DFT results

SevenNet-0 (machine-learned potential) predicts that orthorhombic GeSn<sub>3</sub>O<sub>8</sub> in Pmmm has a volume of 11.9 Å³/atom.
DFT (PBEsol) predicts that the Sb<sub>Ge</sub> defect in rhombohedral GeSi<sub>9</sub> in R3m (1 in 4) (remark: doubtful) has a lattice constant c of 47.26 Å.
r2SCAN meta-GGA predicts that Y substituting for Th in ThSi in Pnma (1 in 16) has a lattice constant a of 7.976 Å, a lattice constant b of 4.112 Å, a lattice constant c of 5.912 Å, a mean distance from the doped site to its 7 nearest neighbours of 3.080 Å and a change in volume per atom of -0.632 %.
DFT (PBEsol) gives a C54 TiSi<sub>2</sub>(010) slab in Fddd (10.2 Å film) a mean distance to the nearest neighbour of 2.508 Å, a distance between the film's outermost nuclei of 9.256 Å and a shortest distance between two atoms of 2.484 Å.
DFT (PBEsol) gives a tetragonal In<sub>2</sub>AlSb<sub>3</sub>(100) slab in I-4m2 (6.8 Å film) a mean distance to the nearest neighbour of 2.755 Å, a distance between the film's outermost nuclei of 5.186 Å and a shortest distance between two atoms of 2.666 Å.
DFT-LDA predicts that a tetragonal Hf<sub>4</sub>CN<sub>2</sub>(100) slab in I4/mmm (4.5 Å film) has a work function of 3.15 eV.
r2SCAN meta-GGA predicts that the (11-20) surface of HfNb2VC4 in R3m (7.9 Å film) has a work function of 3.65 eV.
HSE06 hybrid DFT predicts that an atomically thin sheet of trigonal HfPt<sub>3</sub>Se<sub>4</sub>Te<sub>4</sub> in P3m1 (2 layers) has a theoretical smallest direct gap of 0.816 eV.
DFT (PBE) gives a neutral S vacancy (site 1 of 3) in 9R-ZnS in R3m (24-atom cell) a mean outward shift of the defect site's first shell of neighbours of -0.136 Å and a largest shift of a host atom of 0.703 Å.
DFT (PBE) predicts that the Sb<sub>As</sub><sup>0</sup> defect (site 2 of 2) in orthorhombic Ga<sub>2</sub>AsSb in Pmm2 (24-atom cell, from the pure elements) has a defect formation energy of 0.43 eV.
When the (111) surface of Cu2O (Pn-3m) is measured, the ionisation energy is 5.54 eV (cuprite, simple cubic, (111) face, 300 K, photoemission with 6 eV laser light). HSE03 gives the (111) surface of cuprite (Cu<sub>2</sub>O) (7.5 Å film) an ionization energy of 5.66 eV.
DFT (PBE) gives the I<sub>Se</sub> defect (next to 1 Cu and 3 In) in rhombohedral CuInSe<sub>2</sub> in R3m (7.14% I) a lattice constant a of 4.195 Å, a lattice constant c of 20.58 Å, a mean distance from the doped site to its 4 nearest neighbours of 3.022 Å and a change in volume per atom of 2.739 %.
HSE06@PBE gives the (001) surface of β-GaAlO3 in C2/m (16.8 Å film) an electron affinity of 5.16 eV.
As measured, MnAl2O4 (Fd-3m) has an ordered moment of 3.58 μB (spinel, for Mn, 4.2 K, tetrahedral site, inversion 0.042, not corrected for inversion, neutron diffraction). MS2 predicts that MnAl2O4 spinel in Fd-3m has a largest spin moment on one atom of 4.411 μB.
In the lab, KInTe2 (I4/mcm) shows a volume of 33.53 Å³/atom (diffraction). PET-MAD-S 1.6 (machine-learned potential) gives tetragonal KInTe<sub>2</sub> in I4/mcm a volume of 35.0 Å³/atom.
DFT (PBEsol) gives monoclinic Ge<sub>2</sub>Sn<sub>4</sub>S<sub>3</sub>Se<sub>3</sub> in P2/m a mean distance from Ge to its 6 nearest neighbours of 2.768 Å.
EAM (force field) gives monoclinic PtPdCu<sub>2</sub> in C2/m (remark: without LO-TO splitting) a top optical phonon of 250 cm-1.
DFT (PBEsol) predicts that cubic CsRbW<sub>4</sub>O<sub>12</sub> in F-43m has a density of 6.892 g/cm³, a mean distance to the nearest neighbour of 2.077 Å, a lattice constant a of 10.34 Å, a mean distance from Cs to its 6 nearest neighbours of 3.257 Å and a mean distance from Rb to its 6 nearest neighbours of 3.248 Å.
r2SCAN+rVV10 predicts that RuAs4 in P21/c has a theoretical band gap of 0.26 eV.
PET-OMat-S (machine-learned potential) predicts that tetragonal CaMoS<sub>2</sub>Cl in I-4m2 (remark: without LO-TO splitting) has a top optical phonon of 392 cm-1.
DFT (PBE) gives the (10-10) surface of PtZnSn2 in P-3m1 (11.4 Å film) a density of states within about 0.2 eV of the Fermi level of 0.467 states/eV per atom.
r2SCAN meta-GGA gives a neutral V vacancy in beta-Mn2V2O7 in C2/m (33-atom cell) (remark: not the ground state) a net spin moment of the cell of 25 μB and a largest spin moment on one atom of 4.096 μB.
DFT-LDA predicts that an orthorhombic Pb<sub>3</sub>SSe<sub>2</sub>(001) slab in Immm (12.8 Å film) (remark: doubtful: it includes the strain energy of another functional's geometry) has a surface energy of 0.50 J/m2.
PBE+D3(BJ) gives Sb2SeSI2 in Pmc21 a volume of 29.8 Å³/atom.
r2SCAN meta-GGA predicts that wurtzstannite Cu<sub>2</sub>MnGeS<sub>4</sub> has a mean electron mass of 1.16 m_e.
PBE+D3 predicts that monoclinic BiSb<sub>3</sub>S<sub>4</sub>Br<sub>4</sub> in Pm has a mean electron mass of 0.38 m_e.
PET-OMAD-S (machine-learned potential) gives a neutral Ge vacancy (site 1 of 5) in Ge7Si in Pmm2 (under +3% of biaxial strain in the (100) plane ({110} on the underlying cubic axes), 32-atom cell, Si-rich) a defect formation energy of 2.64 eV.
In experiments on LiNbO3 (R-3), the volume is 11.26 Å³/atom (diffraction). DFT (PBEsol) gives ilmenite-type LiNbO3 in R-3 a volume of 11.0 Å³/atom.
DFT-LDA gives a neutral H interstitial in ZrN in P63/mmc (36-atom cell, Zr-rich) (remark: doubtful: it includes the strain energy of another functional's geometry) a defect formation energy of 0.14 eV.
DFT-LDA gives orthorhombic Ti<sub>2</sub>CN in Cmmm a density of states within about 0.4 eV of the Fermi level of 0.309 states/eV per atom.
MACE-MPA-0 (machine-learned potential) gives monoclinic TaSnSi<sub>8</sub>C<sub>10</sub> in Pm a bulk modulus of 189 GPa.
PBE+rVV10L gives the Sn<sub>Bi</sub> defect in a sheet of BiSbSeTe<sub>2</sub> (1 in 4) (remark: doubtful) a net spin moment of the cell of 0.000 μB and a largest spin moment on one atom of 0.000 μB.